DFT results

B1 tantalum carbide, pressure: 2 GPa | DFT (LDA) | calculated band gap E<sub>g</sub> 0.0 eV
TiMoC [I-4m2] | DFT (PBE) | calculated band gap E<sub>g</sub> 0.0 eV
C40 chromium disilicide [P6<sub>2</sub>22] | DFT (r2SCAN) | calculated band gap E<sub>g</sub> 0.6 eV [measured: band gap 0.35 eV (C40 hexagonal, indirect)]
ScAlN2 [P3m1] | DFT (PBEsol) | calculated band gap E<sub>g</sub> 3.3 eV
TiNi<sub>2</sub>Ga [Fm-3m], using the TiNi<sub>2</sub>Sn cell parameters | DFT (LDA) | calculated band gap E<sub>g</sub> 0.0 eV
KYSe<sub>2</sub> [R-3m], using the KYS<sub>2</sub> cell parameters | DFT (PBEsol) | calculated band gap E<sub>g</sub> 1.4 eV
wurtzite boron phosphide, pressure: 4 GPa | DFT (r2SCAN) | calculated band gap E<sub>g</sub> 1.1 eV [measured: BP (zincblende, F-43m) at ambient pressure: band gap 2.1 eV (300 K)]
AlBN<sub>2</sub> [P-4m2] | GW (G0W0@PBEsol) | calculated band gap E<sub>g</sub> 4.6 eV
rocksalt barium selenide [Fm-3m] | LDA+SOC | calculated band gap E<sub>g</sub> 1.7 eV [measured: band gap 3.7 eV]
B<sub>2</sub>AsSb [R3m], pressure: 4 GPa | DFT (LDA) | calculated band gap E<sub>g</sub> 0.6 eV
ordered In<sub>0.25</sub>Al<sub>0.75</sub>P [P-4m2], using the InGa<sub>3</sub>P<sub>4</sub> cell parameters | hybrid DFT (HSE06) | calculated band gap E<sub>g</sub> 2.2 eV
half-Heusler niobium iron antimonide | DFT (PBEsol) | calculated band gap E<sub>g</sub> 0.5 eV [measured: band gap 0.41 eV (room-temperature FTIR reflectance)]
IrPt [P4/mmm] | DFT (r2SCAN) | calculated band gap E<sub>g</sub> 0.0 eV
IrO<sub>2</sub> (iridium oxide) [P4<sub>2</sub>/mnm], pressure: 12 GPa | PBEsol+SOC | calculated band gap E<sub>g</sub> 0.0 eV [measured: IrO2 (rutile, P42/mnm) at ambient pressure: band gap 0 eV (metallic, no gap)]
Ca<sub>4</sub>SeO<sub>3</sub> [Pm-3m] | HSE06@PBE | calculated band gap E<sub>g</sub> 4.4 eV
ordered Ga<sub>0.5</sub>Al<sub>0.5</sub>N [P4/mmm] | optB88-vdW | calculated band gap E<sub>g</sub> 0.7 eV
PbSe [Fm-3m], on the lattice of BaSe | GW (G0W0@LDA) | calculated band gap E<sub>g</sub> 1.0 eV [measured: unstrained PbSe (cubic, Fm-3m): band gap 0.27 eV (300 K)]
wurtzite cadmium sulfide, +1% (0001) biaxial strain | PBE0@PBE | calculated band gap E<sub>g</sub> 2.8 eV [measured: unstrained CdS (P63mc): band gap 2.42 eV (bulk)]
cubic perovskite potassium tantalate, -3.6% (001) biaxial strain | GW (G0W0@PBEsol) | calculated band gap E<sub>g</sub> 3.5 eV [measured: KTaO3 (Pm-3m): band gap 3.5 eV (n-type)]
Sc<sub>3</sub>PbC [Pm-3m] | DFT (PBEsol) | calculated band gap E<sub>g</sub> 0.0 eV
Zr<sub>2</sub>N<sub>2</sub>S [P-3m1], +2% biaxial strain in (0001), no Poisson relaxation | DFT (PBEsol) | calculated band gap E<sub>g</sub> 0.5 eV [measured: Zr2N2S (P63/mmc): optical gap 2.9 eV (film, nanostructure, 99 nm, ellipsometry)]
TiTaNb<sub>2</sub>N<sub>4</sub> [P4mm], using the HfTaNb<sub>2</sub>N<sub>4</sub> cell parameters | r2SCAN+SOC | calculated band gap E<sub>g</sub> 0.0 eV
BeWO4 [F-43m] | HSE03 | calculated band gap E<sub>g</sub> 5.8 eV
Pd<sub>2</sub>Cd<sub>3</sub> [P-3m1] | rev-vdW-DF2 | calculated band gap E<sub>g</sub> 0.0 eV